Computed values

Task: estimate the r²SCAN+rVV10 result for Bi at the Sn position (site 2 of 2) in Sn3Te4 (R-3m, No. 166) (1 in every 12 substituted).
Answer: lattice parameter along the a axis 4.340 Å, c-axis lattice parameter 41.42 Å, ⟨d⟩ from the doped site to its 6 NNs 3.141 Å and relative change in volume per atom 1.068 %

Q: What does rVV10 give for Te substituting for Cl (2-fold site) in NbCl3I (C2/m) (1 in 18)?
A: The lattice parameter along the a axis is 12.61 Å, the lattice constant b is 7.339 Å, the c-axis lattice parameter is 8.100 Å, the ⟨d⟩ from the doped site to its 2 NNs is 2.704 Å and the relative change in volume per atom is 1.504 %.

Task: estimate the r²SCAN+D3(BJ) result for tantalum disulphide (R-3m, No. 166).
Answer: lattice parameter along the a axis 3.362 Å and c-axis lattice parameter 35.93 Å
When it is measured, a = 3.335, c = 35.85 Å (6R).

Task: estimate the DFT-r2SCAN result for P substituting for Te (8-fold site) in Ni6GeTe2 (I4mm) (1 in 8).
Answer: lattice parameter along the a axis 3.647 Å, c-axis lattice parameter 19.16 Å, ⟨d⟩ from the doped site to its 8 NNs 2.250 Å and relative change in volume per atom -1.457 %

Q: What does DFT-PBEsol give for PbFCl-type cerium(III) oxychloride?
A: The lattice parameter along the a axis is 3.972 Å and the c-axis lattice parameter is 6.819 Å.
In experiments on it, a = 4.079, c = 6.835 Å.

Q: What does DFT-r2SCAN give for Ru at the Ta position (site 1 of 3) in C2N3Nb2Ta3 (P3m1, No. 156) (1 in every 12 substituted)?
A: The lattice parameter along the a axis is 2.974 Å, the c-axis lattice parameter is 14.34 Å, the ⟨d⟩ from the doped site to its 6 NNs is 2.241 Å and the relative change in volume per atom is -0.700 %.

Q: What does DFT-HSE06 give for Ga substituting for Al (site 2 of 2) in ZnAl2SeTe3 (P1) (25% Ga)?
A: The lattice parameter along the a axis is 5.945 Å, the lattice constant b is 5.962 Å, the c-axis lattice parameter is 7.132 Å, the ⟨d⟩ from the doped site to its 4 NNs is 2.590 Å and the relative change in volume per atom is -0.053 %.

Q: What does DFT-r2SCAN give for Ba at the Sr position in Fe2OSe2Sr (Pmmn, No. 59) (1 in every 4 substituted) (remark: not the ground state)?
A: The lattice parameter along the a axis is 3.958 Å, the lattice constant b is 9.592 Å, the c-axis lattice parameter is 6.713 Å, the ⟨d⟩ from the doped site to its 2 NNs is 2.653 Å and the relative change in volume per atom is 2.342 %.